Simulation summary

When PbCaSn$_2$O$_6$ (P4/mmm) is calculated with MACE-MPA-0 (machine-learned potential), the V/N is 14 Å^3/atom. We ran WC on ZnAlSbSe (R3m) and found that its V/N is 27 Å^3/atom. When CsVN$_2$ (Fd$\bar{3}$m) (uniaxial strain ε = -0.5% along [110]) is calculated with DFT (r2SCAN), the V/N is 18 Å^3/atom. We ran r²SCAN+rVV10 on WSn$_2$S$_4$Se$_2$ (P$\bar{1}$) (C2/m ordering) and found that its V/N is 23 Å^3/atom. We ran BEEF-vdW on Sn$_9$Ge$_3$Si$_8$ (C2) (uniaxial strain ε = +1% along [001]) and found that its V/N is 28 Å^3/atom. When RuWMoO8 (Cm) (-0.75% biaxial strain in the (100) plane) is calculated with DFT (PBEsol), the V/N is 13 Å^3/atom. When La$_4$Ir$_3$Ge (Pmm2) (at 4.5 GPa) is calculated with MACE-MPA-0 (machine-learned potential), the V/N is 24 Å^3/atom. When H8Fe3P2O12 (P21/c) is calculated with r²SCAN+rVV10, the V/N is 9 Å^3/atom. In experiments on it, the volume is 8.92 Å³/atom (4 K, diffraction). When SrMnWO$_6$ (P312) is calculated with MACE-MPA-0+D3(BJ) (machine-learned potential), the V/N is 14 Å^3/atom. We ran DFT (r2SCAN) on CrNiSi (Pnma) (spins up-up-down-down) (remark: doubtful) and found that its V/N is 12 Å^3/atom. We ran HISS on Ta3W3Mo2 (Immm) (+1.2% uniaxial strain along [001]) and found that its V/N is 16 Å^3/atom. When ZnInAsSe (R3m) ((0001)-plane biaxial strain: +3%) is calculated with DFT (PBEsol), the V/N is 27 Å^3/atom. When KAg$_2$BiCl$_6$ (R$\bar{3}$) is calculated with DFT (PBEsol), the V/N is 30 Å^3/atom. When SiC$_2$N$_4$ (Pn$\bar{3}$m) ((111)-plane biaxial strain: +3.6%) is calculated with DFT (r2SCAN), the V/N is 20 Å^3/atom. When TaWMoN$_3$ (R3) (uniaxial strain ε = +0.75% along [0001]) is calculated with DFT (PBEsol), the V/N is 10 Å^3/atom. We ran DFT (PBEsol) on Nb$_3$Cu (P4/nmm) and found that its V/N is 16 Å^3/atom. When Sr$_2$Ge$_3$O$_8$ (C2/m) is calculated with hybrid DFT (HSE06), the V/N is 13 Å^3/atom. We ran PET-OMat-S (machine-learned potential) on HfZr2N (Cmc21) (-3% biaxial strain in the (010) plane) and found that its V/N is 17 Å^3/atom. When ZnAl$_2$B$_6$ (P6/mmm) (ordering with P6/mmm symmetry, 50% of pairs unlike) is calculated with TM, the V/N is 8 Å^3/atom. We ran PET-OMat-S (machine-learned potential) on CuFeSb (P4/nmm) and found that its V/N is 16 Å^3/atom. When C12H8Br2AuN4 (P-1, no. 2) (at 10 GPa) is calculated with HSE06+D3(BJ), the V/N is 9 Å^3/atom. We ran vdW-DF3-opt1 on Zr3Rh2Ga4 (P-6) (at 8 GPa) and found that its V/N is 16 Å^3/atom. We ran SevenNet-0 (machine-learned potential) on Ba2Sr2Se3Te (Pmmm) (-2% biaxial strain in the (001) plane) and found that its V/N is 35 Å^3/atom. When C5H13N3O3 (P-1) (+1% biaxial strain in the (001) plane) is calculated with HSE06+D3(BJ), the V/N is 9 Å^3/atom. Experiment gives unstrained C5H13N3O3 (P-1) a volume of 9.02 Å³/atom (120 K, diffraction).